r2SCAN meta-GGA run on AlBC (P-6m2) finished: heat of formation = 0.2 eV atom⁻¹
WC run on fluorite-type CoSi2 finished: cell volume per atom = 13 Å³/atom; vs expt.: volume = 12.87 Å³/atom (diffraction)
WC run on h-BN (P63/mmc), -1% biaxial strain in the (0001) plane finished: calculated Eg^dir = 3.551 eV; vs expt.: BN (hexagonal layered, P63/mmc): smallest direct gap = 6.36 eV (film, 300 K, photocurrent excitation spectroscopy)
DFT (PBEsol) run on Pb3Si (P3m1) finished: mass density = 7.719 g cm⁻³, average nearest-neighbour interatomic distance = 2.753 angstrom, lattice parameter a = 4.546 angstrom, cell length c = 15.62 angstrom, average Pb-site bond length (4 nearest neighbors) = 2.879 angstrom
PBE+D3(BJ) run on SrSn3 (Pm-3m) (remark: doubtful) finished: DOS within ~0.2 eV of EF = 0.342 states/eV per atom, Fermi-surface average of vF = 5.173 10⁵ m/s
DFT (PBE) run on MnP-type FeP (Pnma) finished: largest single-site spin moment (m_max) = 0.628 Bohr magnetons; vs expt.: ordered moment = 0.41 μB (MnP type, for Fe, double helix)
WC run on IrBa2O4 (I4/mmm) finished: DOS within ~0.2 eV of EF = 0.475 states/eV per atom
DFT (PBEsol) run on MnSr2N2F2 (I4/mmm), at p = 10 GPa finished: cell volume per atom = 13 Å³/atom
DFT (PBE) run on TiSiO4 (F-43m), at 5 GPa finished: cell volume per atom = 20 Å³/atom
SevenNet-l3i5 (machine-learned potential) run on Sb3N5 (Cmcm) finished: bulk modulus B0 = 151 GPa
HSE06@PBE run on Sn4S3Se, free-standing 2D crystal (remark: doubtful) finished: IP = 4.3 eV
rev-vdW-DF2 run on Ge4SSe3 (Pm) (remark: doubtful) finished: mh* (harmonic average over directions) = 0.489 m_e
DFT (PBEsol) run on HfZrGe2O8 (I-4m2), -3% biaxial strain in the (001) plane finished: static dielectric constant κ = 15
DFT (PBEsol) run on MoO2-type TcO2 finished: lattice parameter a = 5.438 angstrom, cell length b = 4.753 angstrom, cell length c = 5.500 angstrom, mass density = 6.907 g cm⁻³, average nearest-neighbour interatomic distance = 1.943 angstrom, lattice angle β of the conventional cell = 118.5 degrees; vs expt.: a = 5.689, b = 4.755, c = 5.519 Å (neutron powder diffraction, on the paper's own axes), density = 6.9 g/cm³
DFT (PBE) run on rhombohedral Sb (R-3m) finished: lowest zone-centre optic mode frequency (negative when imaginary) = 104.6 cm-1
MACE-MPA-0 (machine-learned potential) run on Ni3Pt3Mn2 (Pmmm) finished: arithmetic mean of the Voigt and Reuss shear moduli = 95.03 GPa, E_VRH = 247.0 GPa